{"formula": "tetragonal TiTaC2", "sg": "#123", "xc": "r2SCAN", "magnetic moment per atom [Bohr magnetons per atom]": 0.00}
{"formula": "tetragonal LaTeCl", "sg": "#129", "xc": "HSE06", "mean atomic volume [Å3/atom]": 28.5}
{"formula": "Zn2CoS3", "sg": "I-4m2", "xc": "r2SCAN+rVV10", "magnetic moment per atom [Bohr magnetons per atom]": 0.00}
{"formula": "tetragonal BaNd2PdO5", "sg": "#127", "xc": "r2SCAN", "phonon thermal conductivity κph in the direction where it is highest, from the Boltzmann equation with r2SCAN at 300 K [W m-1 K-1]": 3.22}
{"formula": "monoclinic Te2Se", "sg": "#13", "case": "temperature: 300, bands: hse06, carriers: holes, doping: 19", "xc": "perturbation theory (r2SCAN)", "AMSET input high-frequency relative permittivity": 11.6}
{"formula": "hexagonal SrAl2O(BO3)2", "sg": "#182", "expt.": "SrAl2O(BO3)2 (R32): volume = 13.84 Å³/atom (diffraction)", "xc": "r2SCAN", "mean atomic volume [Å3/atom]": 13.9}
{"formula": "rhombohedral PtTe", "sg": "#166", "xc": "r2SCAN+D4", "magnetic moment per atom [Bohr magnetons per atom]": 0.00}
{"formula": "C17H50Br", "sg": "P1", "xc": "r2SCAN+rVV10", "mean atomic volume [Å3/atom]": 9.1}